Computed values

Compound  Symmetry  Case  Functional  Result  experimental value
MoSeTe  P-6m2, #187  +0.75% biaxial strain in the (0001) plane  DFT-r2SCAN  me* 0.68 mₑ  -
NaAgNb2O6  R3  -  SCAN  calculated direct gap Eg,dir 2.600 eV  -
Gd3ReO7  Cmcm, #63  -  PBE+U  magnetic moment per atom 2.05 μ_B/atom  -
VSn3S4Se4  P-3m1, #164  -  PBE+D3(BJ)  magnetic moment per atom 0.09 μ_B/atom  -
TaWSe4  P-6m2, #187  -  rev-vdW-DF2  lattice parameter along the a axis 3.376 Å; length of lattice vector c 12.97 Å; density 8.831 g/cm3; mean nearest-neighbor separation 2.575 Å; shortest Ta nearest-neighbour distance 2.591 Å; maximum first-shell bond length around tantalum 2.591 Å  W0.50Ta0.50Se2 (alloy, CdCl2 type, R-3m): density 8.999 g/cm³ (powder, X-ray density)
YIn4N5  I4/m, #87  -1.5% biaxial strain in the (001) plane  DFT-r2SCAN  lattice parameter along the a axis 7.293 Å; length of lattice vector c 4.842 Å; density 7.972 g/cm3; mean nearest-neighbor separation 2.258 Å; shortest In nearest-neighbour distance 2.239 Å; maximum first-shell bond length around indium 2.422 Å  -
barium calcium tungstate (Ba2CaWO6)  I4/m, #87  -  PET-MAD-S 1.6 (machine-learned potential)  V/N 14.8 Å³ per atom  volume 14.76 Å³/atom (diffraction)
ZrCrN2  P-6, #174  on the lattice of ZrWN2  DFT-PBEsol  mean density of states in a window of roughly ±0.4 eV centred on EF 0.503 states/eV per atom; spin polarisation in the vicinity of the Fermi level 22.05 %; maximum local spin moment 1.583 μ_B  -